First-principles data

According to MACE-MPA-0 (machine-learned potential), Ag4Au3Sr2 (space group Fmmm) (uniaxial strain ε = -0.75% along [001]) has a cell volume per atom of 22 Å³ per atom.

At the MS-PBEl level, Al3NiPt2Hf3 (space group P-62m) (uniaxial strain ε = +1.6% along [0001]) shows a cell volume per atom of 17 Å³ per atom.

According to hybrid DFT (HSE06), InCuSe2 (space group R-3m) has a cell volume per atom of 20 Å³ per atom. In the lab, InCuSe2 (I-42d) shows a volume of 24.30 Å³/atom (293 K, diffraction).

According to vdW-DF3-opt2, Sn6GeSi5 (space group P3m1) (+1.5% equibiaxial strain in (11-20)) has a cell volume per atom of 28 Å³ per atom.

At the DFT-PBEsol level, Ba2MnSe4 (space group Fmmm) (-2% uniaxial strain along [100]) (remark: not the ground state) shows a cell volume per atom of 27 Å³ per atom.

At the DFT (r2SCAN) level, ZnN (space group F-43m) shows a cell volume per atom of 12 Å³ per atom.

At the DFT (r2SCAN) level, Ti3Fe4Si (space group Im-3m) (at 5 GPa) shows a cell volume per atom of 12 Å³ per atom.

At the SevenNet-l3i5 (machine-learned potential) level, BaTiSe3 (space group P3m1) shows a cell volume per atom of 28 Å³ per atom.

At the PET-OMAD-S (machine-learned potential) level, CdSn2PbS4 (space group P2/m) shows a cell volume per atom of 23 Å³ per atom.

According to DFT-PBEsol, MnSe (space group R-3m) has a cell volume per atom of 19 Å³ per atom. Experimentally, MnSe (P63mc) has a volume of 24.70 Å³/atom (diffraction).

According to HSE06+D3, C2Cl4N3P (space group Cmcm) (+0.5% biaxial strain in the (001) plane) has a cell volume per atom of 21 Å³ per atom.

At the DFT (r2SCAN) level, Ba2MnZnO2SeS (space group P3m1) (spins ferromagnetic) shows a cell volume per atom of 23 Å³ per atom.

According to DFT (LDA), ZrV3 (space group P4/nmm) has a cell volume per atom of 15 Å³ per atom.

At the PET-OMat-S (machine-learned potential) level, Mn2Mo3V4 (space group P-3m1) (at 8 GPa) shows a cell volume per atom of 13 Å³ per atom.

According to r²SCAN+D3(BJ), ordered PtSe1.2Te0.8 (space group P-3m1) (uniaxial strain ε = -0.75% along [1-100]) has a cell volume per atom of 22 Å³ per atom.

According to DFT (r2SCAN), Si2CGe (space group Cmm2) (+1% uniaxial strain along [001]) has a cell volume per atom of 15 Å³ per atom.

According to DFT (r2SCAN), omega-Ti has a cell volume per atom of 17 Å³ per atom. In experiments on Ti (P63/mmc), the volume is 17.66 Å³/atom (diffraction).

At the DFT (r2SCAN) level, Ti2Zr2CN3 (space group R3m) (uniaxial strain ε = +2.4% along [0001]) shows a cell volume per atom of 11 Å³ per atom.

At the rVV10 level, F (space group Pbca) shows a cell volume per atom of 14 Å³ per atom.

According to PET-OMAD-S (machine-learned potential), PtIrRuMo3 (space group Amm2) (at 16 GPa) has a cell volume per atom of 14 Å³ per atom.

At the DFT-PBEsol level, MgSmPO (space group R-3m) shows a cell volume per atom of 18 Å³ per atom.

According to PET-OMat-S (machine-learned potential), Cu3Au-type Cu3Pd (uniaxial strain ε = -0.75% along [110]) has a cell volume per atom of 13 Å³ per atom. As measured, unstrained Cu3Pd (Pm-3m) has a volume of 12.56 Å³/atom (diffraction).

According to DFT-PBEsol, Hf3B2N (space group P-3m1) (-2.4% uniaxial strain along [0001]) has a cell volume per atom of 13 Å³ per atom.

At the rev-vdW-DF2 level, IrO2 (space group R-3m) shows a cell volume per atom of 12 Å³ per atom. As measured, IrO2 (P42/mnm) has a volume of 10.68 Å³/atom (diffraction).